Compound, Symmetry, Case, Method, Remark, Result, observed
Ba2SrSn3O9, P-3m1, -, DFT (PBE), -, volume 14 Å^3/atom, -
B32 GaLi, -, -, SevenNet-l3i5 (machine-learned potential), -, formation energy -0.3 eV per atom, formation enthalpy = -69 kJ/mol (by direct reaction calorimetry)
ScN, P63/mmc, started as P63/mmc, DFT (PBEsol), -, volume 11 Å^3/atom, ScN (Fm-3m): volume = 11.46 Å³/atom (diffraction)
NiPdPtFe, Pmmm, -, DFT (PBEsol), -, density of states N(E) averaged over approximately EF ± 0.2 eV 0.891 states/eV per atom; Fermi velocity averaged over the Fermi surface 3.153 10⁵ m/s; DOS spin polarization near EF -55.42 %; largest local magnetic moment (spin contribution) 3.188 μB, -
VNbO5, Pnma, under biaxial strain of +2.4% in the (001) plane, MACE-MPA-0+D3(BJ) (machine-learned potential), -, volume 17 Å^3/atom, -
TaScO4, P-4m2, P = 4 GPa, WC, -, theoretical bandgap energy 2.5 eV, -
AgAu3O2, R-3m, -, PBE+U+D3(BJ), -, lowest optical phonon frequency at Γ (imaginary shown as negative) 57.11 cm^-1, -
zinc-blende BeTe, -, -, PET-OMat-S (machine-learned potential), -, volume 23 Å^3/atom, -
ordered Mg0.25Cd0.5Zn0.25Se, I-4, -, WC, doubtful: it includes the strain energy of another functional's geometry, formation energy -0.7 eV per atom, -
ordered Ba0.5Sr0.5ZrO3, P4/mmm, under biaxial strain of +3% in the (001) plane, DFT (PBEsol), doubtful, mh* (harmonic average over directions) 1.292 m_0, -
NbNI, -, nanosheet, DFT-LDA, -, density of states N(E) averaged over approximately EF ± 0.2 eV 0.519 states/eV per atom, -
Ni, Fm-3m, -, SevenNet-l3i5 (machine-learned potential), -, volume 11 Å^3/atom, volume = 10.94 Å³/atom (diffraction)
HfMg4SiO8, C2/m, P = 4 GPa, DFT (PBE), -, volume 11 Å^3/atom, -
InTlI2, P4/mmm, -, DFT-LDA, -, volume 34 Å^3/atom, -
RbNbO3, P4mm, -, PET-OMAD-S (machine-learned potential), "doubtful: the cells may differ in a second way, such as a distortion that only some of them made, so their differences needn't come from the stated change", volume 16 Å^3/atom, RbNbO3 (P-1): volume = 17.24 Å³/atom (diffraction)
Cr3HfN4, Pm-3m, -, DFT (PBE), not the ground state, total magnetic moment per atom 1.0 μB per atom, -
ScGaN2, C2, -, DFT (PBE), -, formation energy -0.9 eV per atom, -
LaGa2, P6/mmm, +1.5% biaxial strain in the (0001) plane, DFT (PBEsol), -, strain perpendicular to the (0001) plane -1.171 %, -
Fe4HfSc, F-43m, under biaxial strain of -3% in the (110) plane, DFT (PBEsol), -, density of states N(E) averaged over approximately EF ± 0.2 eV 0.910 states/eV per atom; DOS spin polarization near EF 9.02 %; largest local magnetic moment (spin contribution) 1.547 μB; average in-plane stress (tensile positive) -9.505 GPa, -
Ca2TiZrO6, P4/mmm, at 4.5 GPa, DFT (PBEsol), -, "cell length a 3.963 angstrom; c lattice constant 7.859 angstrom; D_calc 4.242 g cm⁻³; mean nearest-neighbour (NN) spacing 2.090 angstrom; ⟨dNN⟩ (Ca site, 12-fold coordination) 2.796 angstrom", -
4H-ZnS, P6_3mc, under biaxial strain of -0.75% in the (0001) plane, PET-MAD-S 1.6 (machine-learned potential), -, volume 19 Å^3/atom, "unstrained ZnS (4-layer polytype, P63mc): volume = 19.81 Å³/atom (diffraction)"
MoSSe, -, "nanosheet, -1% equibiaxial in-plane strain", DFT (PBEsol), without LO-TO splitting, highest optical phonon frequency at Γ 432 cm^-1, -
Co3TiHfGeSi3, Pm, -, DFT (PBE), -, density of states N(E) averaged over approximately EF ± 0.2 eV 0.695 states/eV per atom, -
CaF2-type Ga2Pt, -, -, SCAN, -, density of states N(E) averaged over approximately EF ± 0.2 eV 0.351 states/eV per atom; Fermi velocity averaged over the Fermi surface 11.27 10⁵ m/s, -
ordered Hf0.25Zr0.5Ti0.25O2, Pmm2, P = 12 GPa, DFT (PBEsol), -, cell length a 3.495 angstrom; b 4.923 angstrom; c lattice constant 6.933 angstrom; D_calc 7.474 g cm⁻³; mean nearest-neighbour (NN) spacing 2.100 angstrom; minimum first-shell coordination distance d_min of O 2.060 angstrom, -
Ni4Pt2FeCo, Pmmm, -, TPSS, -, total magnetic moment per atom 1.1 μB per atom, -
ordered Sn0.2Si0.8C, R3m, -, GFN1-xTB (tight binding), -, mh* (harmonic average over directions) 1.028 m_0, -
VZrN2, P4/mmm, -, DFT (PBEsol), doubtful, DOS spin polarization near EF 25.59 %; largest local magnetic moment (spin contribution) 0.520 μB, -
Sc2AsPO8, I-4m2, under biaxial strain of +1.5% in the (001) plane, DFT (r2SCAN), -, volume 11 Å^3/atom, -
B2 RhY, -, -, PET-OMat-S (machine-learned potential), -, aggregate compressional wave velocity VP 4.572 km s⁻¹; S-wave velocity of the polycrystalline material 2.352 km s⁻¹; ΘD (elastic) 287.9 K, -
Cr17Sc2C2, C2/m, -, DFT (PBE), -, cell length a 9.823 angstrom; b 8.157 angstrom; c lattice constant 6.569 angstrom; interaxial angle β in the conventional cell 98.80 °, -
CoLi2Cl4, Cmmm, under biaxial strain of -3% in the (001) plane, DFT (PBE), -, largest local magnetic moment (spin contribution) 2.510 μB; elastic strain energy 6.451 meV atom⁻¹; average in-plane stress (tensile positive) -1.736 GPa, "unstrained CoLi2Cl4 (low temperature orthorhombic, Cmmm): ordered moment = 2.19 μB (for Co, 3.5 K, neutron powder diffraction)"